Calculated properties

r2SCAN meta-GGA run on VCuRb2O4 (space group Cmc21) finished: V/N = 17.3 Å3/atom
r²SCAN+rVV10 run on NbZrAg3S5 (space group Cc) finished: V/N = 19.8 Å3/atom
r2SCAN meta-GGA run on OsTh2S (space group Cmcm) finished: V/N = 23.7 Å3/atom
r2SCAN meta-GGA run on Sr2TeO5 (space group Pnma), nonmagnetic calculation finished: V/N = 13.9 Å3/atom
r2SCAN meta-GGA run on Zn2CaO3 (space group Pmn21) finished: V/N = 12.5 Å3/atom
r2SCAN meta-GGA run on Ru3O4 (space group Fd-3m) finished: V/N = 11.5 Å3/atom
r²SCAN+rVV10 run on Co3AsP (space group Fd-3m) finished: V/N = 13.4 Å3/atom
r2SCAN meta-GGA run on InRh2Sb (space group Pmn21) finished: V/N = 18.8 Å3/atom
r²SCAN+rVV10 run on NbSnSe4 (space group P3m1) finished: V/N = 24.5 Å3/atom
r2SCAN meta-GGA run on Pt2Mn (space group P4/mmm) finished: V/N = 14.8 Å3/atom
r2SCAN meta-GGA run on Sr2YBiSe5 (space group P4/mmm) finished: V/N = 30.4 Å3/atom
r2SCAN meta-GGA run on La9Co2Bi9 (space group I4/mmm) finished: V/N = 33.8 Å3/atom
r²SCAN+rVV10 run on Sn2CuO3 (space group P-1) finished: V/N = 13.3 Å3/atom
r²SCAN+rVV10 run on GeSb2Se6 (space group P21/c), no spin finished: V/N = 32.6 Å3/atom
optB86b-vdW run on AgSbF8 (space group P-1) finished: V/N = 14.2 Å3/atom
r²SCAN+rVV10 run on WTi2O7 (space group P21) finished: V/N = 10.8 Å3/atom
r²SCAN+U run on ZrNi2ZnO5 (space group P21/c) finished: V/N = 10.6 Å3/atom
r2SCAN meta-GGA run on Ni2Si3P (space group Pn-3m) finished: V/N = 13.2 Å3/atom
r2SCAN meta-GGA run on K2GaAlS4 (space group I-4) finished: V/N = 25.1 Å3/atom
r²SCAN+U run on TiMn3Co2Zn4Li2O16 (space group P21) finished: V/N = 9.8 Å3/atom
r²SCAN+rVV10 run on β-germanium telluride finished: V/N = 26.3 Å3/atom; vs lab value: volume = 26.81 Å³/atom (diffraction)
r²SCAN+rVV10 run on TaSb7Se13 (space group R3m), no spin finished: V/N = 32.2 Å3/atom
r2SCAN meta-GGA run on Mg3Sr2S5 (space group R-3m) finished: V/N = 21.3 Å3/atom
r²SCAN+rVV10 run on WInBiSe5 (space group P3) finished: V/N = 26.1 Å3/atom
r2SCAN meta-GGA run on WC-type chromium monocarbide finished: V/N = 8.2 Å3/atom
r2SCAN meta-GGA run on ScPtTmO5 (space group P1) finished: V/N = 11.9 Å3/atom
r2SCAN meta-GGA run on VHf2N4 (space group P63/mmc) finished: V/N = 11.6 Å3/atom
r²SCAN+rVV10 run on SnSc2O5 (space group Cmc21) finished: V/N = 13.2 Å3/atom
HSE06+D3 run on Cd3Se2S (space group Cc) finished: V/N = 26.6 Å3/atom
r2SCAN meta-GGA run on TiSc3O2N2 (space group R-3m) finished: V/N = 10.7 Å3/atom
r2SCAN meta-GGA run on CuZrO3 (copper zirconate) (space group P21/m) finished: V/N = 11.2 Å3/atom
r²SCAN+rVV10 run on Zn2AlO2(AsO4) (space group Cmcm) finished: V/N = 10.4 Å3/atom